{"compound": "Ge5 Si1 V1 W2", "space_group": "Cm, no. 8", "method": "GGA-PBEsol", "crystal density [g/cc]": 10.36, "average nearest-neighbor distance ⟨d_NN⟩ [Å]": 2.615, "a-axis lattice constant [Å]": 12.29, "unit cell dimension b [Å]": 4.618, "unit cell dimension c [Å]": 4.670, "β (conventional cell) [°]": 101.6}
{"compound": "Cd3 N4 W1", "space_group": "Pmn21, no. 31", "method": "r²SCAN", "crystal density [g/cc]": 7.749, "average nearest-neighbor distance ⟨d_NN⟩ [Å]": 2.019, "a-axis lattice constant [Å]": 7.018, "unit cell dimension b [Å]": 6.098, "unit cell dimension c [Å]": 5.780, "average distance from Cd to its 4 nearest neighbors [Å]": 2.265}
{"compound": "AlB3N2P2", "space_group": "P21/m", "method": "r²SCAN+D3(BJ)", "crystal density [g/cc]": 2.349, "average nearest-neighbor distance ⟨d_NN⟩ [Å]": 1.712, "a-axis lattice constant [Å]": 5.030, "unit cell dimension b [Å]": 2.978, "unit cell dimension c [Å]": 14.18, "β (conventional cell) [°]": 96.10}
{"compound": "Co1 In2 Li3 O6", "space_group": "C2/m, no. 12", "method": "GGA-PBEsol", "crystal density [g/cc]": 5.622, "average nearest-neighbor distance ⟨d_NN⟩ [Å]": 2.010, "a-axis lattice constant [Å]": 5.283, "unit cell dimension b [Å]": 9.352, "unit cell dimension c [Å]": 5.096, "β (conventional cell) [°]": 108.0}
{"compound": "MnRuAs", "space_group": "P-62m", "method": "GGA-PBE", "crystal density [g/cc]": 8.624, "average nearest-neighbor distance ⟨d_NN⟩ [Å]": 2.522, "a-axis lattice constant [Å]": 6.529, "unit cell dimension c [Å]": 3.614, "average distance from Ru to its 4 nearest neighbors [Å]": 2.465, "observed": "a = 6.518, c = 3.619 Å"}
{"compound": "Al1 In1 N6 Sc4", "space_group": "C2/m, no. 12", "method": "GGA-PBEsol", "crystal density [g/cc]": 5.113, "average nearest-neighbor distance ⟨d_NN⟩ [Å]": 2.162, "a-axis lattice constant [Å]": 5.468, "unit cell dimension b [Å]": 9.368, "unit cell dimension c [Å]": 5.459, "β (conventional cell) [°]": 109.6}
{"compound": "Ge4 Si4 Ta3 W1", "space_group": "Cm, no. 8", "method": "r²SCAN", "crystal density [g/cc]": 10.42, "average nearest-neighbor distance ⟨d_NN⟩ [Å]": 2.678, "a-axis lattice constant [Å]": 8.843, "unit cell dimension b [Å]": 3.313, "unit cell dimension c [Å]": 12.89, "β (conventional cell) [°]": 107.6}
{"compound": "ordered NaTa0.5Nb0.5O3", "space_group": "R3, no. 146", "method": "GGA-PBE", "crystal density [g/cc]": 5.628, "average nearest-neighbor distance ⟨d_NN⟩ [Å]": 2.026, "a-axis lattice constant [Å]": 5.544, "unit cell dimension c [Å]": 13.82, "average distance from Na to its 6 nearest neighbors [Å]": 2.522}
{"compound": "Cs4CaPbSn2Br12", "space_group": "I4/mmm", "method": "GGA-PBE", "crystal density [g/cc]": 4.001, "average nearest-neighbor distance ⟨d_NN⟩ [Å]": 3.170, "a-axis lattice constant [Å]": 8.336, "unit cell dimension c [Å]": 23.59, "average distance from Pb to its 6 nearest neighbors [Å]": 3.005, "average distance from Ca to its 6 nearest neighbors [Å]": 2.889}
{"compound": "elpasolite Cs2NaScF6", "method": "GGA-PBEsol", "crystal density [g/cc]": 4.375, "average nearest-neighbor distance ⟨d_NN⟩ [Å]": 2.277, "a-axis lattice constant [Å]": 8.793, "average distance from Cs to its 12 nearest neighbors [Å]": 3.114, "observed": "a = 8.853 Å (cubic, perovskite-related)"}
{"compound": "K5 P3 Sr2", "space_group": "I4/mmm, no. 139", "method": "GGA-PBE", "crystal density [g/cc]": 2.239, "average nearest-neighbor distance ⟨d_NN⟩ [Å]": 3.320, "a-axis lattice constant [Å]": 5.344, "unit cell dimension c [Å]": 24.09, "average distance from Sr to its 4 nearest neighbors [Å]": 3.099}
{"compound": "Co4 Fe8 Ni3 Pd1", "space_group": "Pmm2, no. 25", "method": "GGA-PBEsol", "crystal density [g/cc]": 9.041, "average nearest-neighbor distance ⟨d_NN⟩ [Å]": 2.457, "a-axis lattice constant [Å]": 3.503, "unit cell dimension b [Å]": 5.027, "unit cell dimension c [Å]": 10.07, "average distance from Ni to its 12 nearest neighbors [Å]": 2.504}
{"compound": "In3Ga5Te2Se2S4", "space_group": "P3m1", "method": "PBE+D3(BJ)", "crystal density [g/cc]": 4.952, "average nearest-neighbor distance ⟨d_NN⟩ [Å]": 2.528, "a-axis lattice constant [Å]": 3.856, "unit cell dimension c [Å]": 32.14, "average distance from In to its 4 nearest neighbors [Å]": 2.637, "average distance from Ga to its 4 nearest neighbors [Å]": 2.499}
{"compound": "O8 Si2 Sn1 Zr1", "space_group": "Immm, no. 71", "method": "GGA-PBE", "crystal density [g/cc]": 5.246, "average nearest-neighbor distance ⟨d_NN⟩ [Å]": 1.859, "a-axis lattice constant [Å]": 5.939, "unit cell dimension b [Å]": 6.405, "unit cell dimension c [Å]": 6.559, "average distance from Sn to its 6 nearest neighbors [Å]": 2.081}
{"compound": "Al3 As5 Ga3 N1", "space_group": "P31m, no. 157", "method": "GGA-PBEsol", "crystal density [g/cc]": 4.668, "average nearest-neighbor distance ⟨d_NN⟩ [Å]": 2.222, "a-axis lattice constant [Å]": 6.653, "unit cell dimension c [Å]": 6.299, "average distance from N to its 4 nearest neighbors [Å]": 1.961, "average distance from As to its 4 nearest neighbors [Å]": 2.452}
{"compound": "Ca2Pb3Sb3", "space_group": "P-4m2", "method": "GGA-PBE", "crystal density [g/cc]": 7.540, "average nearest-neighbor distance ⟨d_NN⟩ [Å]": 3.428, "a-axis lattice constant [Å]": 4.846, "unit cell dimension c [Å]": 10.01, "average distance from Sb to its 12 nearest neighbors [Å]": 3.466}